Calculated properties

| Crystal | Symmetry | Case | Functional | Remark | Result | observed |
|---|---|---|---|---|---|---|
| GeSi3 | P3m1 | +2.4% biaxial strain in the (0001) plane, other dimensions held | GFN1-xTB (tight binding) | - | electron band mass 0.32 m_e | - |
| chalcopyrite GaCuS2 | I-42d | - | DFT-PBEsol | - | stiffness matrix element C44 50.47 GPa; Voigt-Reuss-Hill Poisson ratio ν_VRH 0.319; vL (polycrystal) 5.588 km s⁻¹; aggregate shear-wave velocity VS 2.880 km s⁻¹; Debye temperature from elastic wave velocities 362.4 K | Debye temperature 356 K (limit T to 0 K) |
| TiCoCu2 | P4mm | at 3 GPa | EAM (force field) | doubtful: it relaxed to a cell whose proportions differ from the given one's by over 8% | volume per atom 12.9 Å3/atom | - |
| InLi | Pm-3m | - | DFT-r2SCAN | - | volume per atom 19.1 Å3/atom | InLi (Fd-3m): volume 19.53 Å³/atom (diffraction) |
| ReNbS4 | - | isolated sheet, biaxially strained in plane by +1.6% | DFT-PBEsol | - | electron band mass 1.02 m_e | - |
| wurtzite GaAs | P63mc | - | DFT (LDA) | - | volume per atom 22.4 Å3/atom | GaAs (F-43m): volume 22.59 Å³/atom (diffraction) |
| MoWTaP3 | R3 | - | DFT-PBEsol | - | volume per atom 14.6 Å3/atom | - |
| Sn4SSe7 | Pm | - | PBE+D3(BJ) | - | volume per atom 26.5 Å3/atom | - |